First-principles data

We ran DFT (r2SCAN) on Nb8 Sc1 (I4/mmm) and found that its electronic density of states near the Fermi level (within about 0.4 eV) is 1.305 states/eV per atom.
We ran DFT-LDA on Ir1 Mn1 Nb1 Ru1 (F-43m) and found that its electronic density of states near the Fermi level (within about 0.2 eV) is 0.488 states/eV per atom, its average Fermi velocity is 3.968 10⁵ m/s, its spin polarisation near the Fermi level is 30.33 % and its maximum local spin moment is 3.466 μ_B.
When Al3N2As (Cmc21) is calculated with DFT (PBEsol), the average electron effective mass is 0.33 mₑ.
When Cu1 Ti1 Zr2 (P4/mmm) is calculated with DFT (r2SCAN), the unit-cell parameter a is 3.098 Å, the cell length c is 7.804 Å, the ρ_calc is 6.515 g/cm^3, the mean nearest-neighbour distance is 2.893 Å and the min. internuclear distance is 2.851 Å.
We ran SG4 on the (1 0 0) surface of As1 Cu1 O1 Th1 (P4/nmm) (3.9 Å thick layer) and found that its work function φ is 3.68 eV.
When the (1 1 0) surface of Al2 Cu1 Pt1 Ru2 (P4/mmm) (8.5 Å thick layer) is calculated with DFT (r2SCAN), the electronic density of states near the Fermi level (within about 0.2 eV) is 0.883 states/eV per atom.
We ran hybrid DFT (HSE06) on the (1 0 0) surface of S1 Sc1 Se1 (P-1) (7.4 Å thick layer) and found that its calculated energy band gap is 1.43 eV.
When Co4 Cu1 Ni6 Pt3 (P1) is calculated with EAM (force field), the modulus of rigidity (Hill average) is 63.77 GPa, the E_Hill is 172.3 GPa, the ω_max(Γ) of the simulation cell is 291.4 1/cm, the excess enthalpy over a mechanical mixture of C2/m Co2Pt2Ni3 and C2/m Co2Cu2Ni3 is -9.565 meV/atom, the ν_VRH is 0.351 and the speed of sound (longitudinal, polycrystalline) is 4.679 km/s.
We ran vdW-DF2 on Te substituting for Al in rhombohedral BiAlO3 (R3c) (1 in 8) and found that its net spin magnetic moment per cell is 0.998 μ_B and its maximum local spin moment is 0.299 μ_B.
We ran r2SCAN+rVV10 on the (100) surface of Ni3Sn (I4/mmm) (7.5 Å film) and found that its work function φ is 4.74 eV.
When Mg2 Rh1 Si1 (P6_3/mmc) is calculated with DFT (PBEsol) (remark: without LO-TO splitting), the highest-frequency Γ mode without LO–TO splitting is 365 1/cm.
We ran DFT-LDA on ordered Sc2As0.5Sb0.5Bi (P2/m) and found that its electronic density of states near the Fermi level (within about 0.4 eV) is 0.252 states/eV per atom.
When a gold atom occupying a mercury lattice site in Cs2 Hg1 Sn1 Te4 (I-42m) (1/4 substitution) is calculated with rMS-RPBEl (remark: doubtful: it includes the strain energy of another functional's geometry), the ΔE_sub is 1.03 eV.
When a tantalum atom occupying a titanium lattice site in Ga2 Ti1 Zr2 (C2/m) (1/7 substitution) is calculated with hybrid DFT (HSE06), the ΔE_sub is 0.46 eV.
We ran DFT (PBEsol) on the (1 1 0) surface of Ag1 Co1 Zr4 (P4/mmm) (4.5 Å thick layer) and found that its calculated energy band gap is 0.00 eV.
When europium(II) molybdate (I4_1/a) is calculated with DFT (r2SCAN), the cell volume per atom is 13.9 Å3/atom.
We ran DFT (r2SCAN) on an iron atom occupying a molybdenum lattice site in Mo1 V7 (R-3m) (1/4 substitution) and found that its unit-cell parameter a is 8.317 Å, its cell length c is 10.68 Å, its avg. dopant–NN distance (14 neighbors) is 2.721 Å and its change in average atomic volume is -1.543 %.
We ran hybrid DFT (HSE06) on Cd2 La1 Mg4 Y1 (P4/mmm) and found that its shear sound speed (polycrystalline) is 2.393 km/s and its Debye temperature from elastic constants is 273.1 K.
When a neutral nickel vacancy in Fe3 Ni1 (R-3m) (nickel-rich, 32 atoms/cell) is calculated with mBEEF (remark: doubtful: it includes the strain energy of another functional's geometry), the E_form is 2.16 eV.
We ran DFT (PBEsol) on ordered Ge0.5Sn0.5Se0.125S0.375Te0.5 (Pm) and found that its ρ_calc is 5.936 g/cm^3, its mean nearest-neighbour distance is 2.801 Å, its unit-cell parameter a is 7.157 Å, its cell length b is 4.131 Å, its cell length c is 13.93 Å and its conventional unit-cell parameter β is 99.87 degrees.
When Al1 B2 Fe2 (P4/mbm) is calculated with DFT (r2SCAN), the electronic density of states near the Fermi level (within about 0.2 eV) is 0.112 states/eV per atom, the spin polarisation near the Fermi level is 81.05 % and the maximum local spin moment is 1.604 μ_B. In experiments on Al1 B2 Fe2 (orthorhombic Al1 B2 Fe2 type, Cmmm), the ordered moment is 1 μB (powder, for Fe, magnetometry).
When the (10-10) surface of Al5 Mn1 (P-62m) (4.0 Å thick layer) is calculated with r2SCAN+SOC (remark: doubtful), the work function φ is 4.16 eV.
We ran r2SCAN+D4 on an indium atom occupying a silicon lattice site (site 1 of 2) in orthorhombic silicon diarsenide (1/16 substitution) (remark: doubtful: it includes the strain energy of another functional's geometry) and found that its ΔE_sub is 0.86 eV.
When Br3 Cd1 In1 (Pnma) is calculated with DFT (r2SCAN), the cell volume per atom is 31.1 Å3/atom.
When ordered Ta2CSe1.5S0.5 (Pm) is calculated with OFR2, the calculated energy band gap is 0.00 eV.
We ran DFT (PBEsol) on a thin film exposing the (10-10) face of barium oxide (thickness ≈ 8 Å) and found that its IP is 2.85 eV.
When a neutral titanium interstitial in ordered Sc7Hf0.5Ti0.5 (Amm2) (32-atom cell, μi = μi(pure element)) is calculated with MACE-MPA-0 (machine-learned potential), the E_form is 1.87 eV.
When a neutral Sc vacancy (8-fold site) in Sc4IrCu2Zn (R-3m) (32-atom cell, from the pure elements) is calculated with DFT (r2SCAN), the E_form is 2.83 eV.
When the (1 1 0) surface of Al5 Co1 Cu3 Ni1 (P4mm) (8.2 Å thick layer) is calculated with HSEsol, the electronic density of states near the Fermi level (within about 0.2 eV) is 0.266 states/eV per atom, the spin polarisation near the Fermi level is 2.04 % and the maximum local spin moment is 1.533 μ_B.
We ran DFT (r2SCAN) on an aluminum atom occupying a silicon lattice site (next to 2 C) in C1 Ge3 Si3 Sn1 (Pmm2) (8.33% Al-doped) and found that its electronic density of states near the Fermi level (within about 0.4 eV) is 0.115 states/eV per atom.
When the (110) surface of WPtNi (I4mm) (9.6 Å film) is calculated with DFT (PBEsol), the work function φ is 4.97 eV.
We ran DFT-LDA on an indium atom occupying a tin lattice site in Cd2 Hf1 O6 Sn1 (R3) (1/4 substitution) (remark: doubtful: it includes the strain energy of another functional's geometry) and found that its ΔE_sub is 2.18 eV.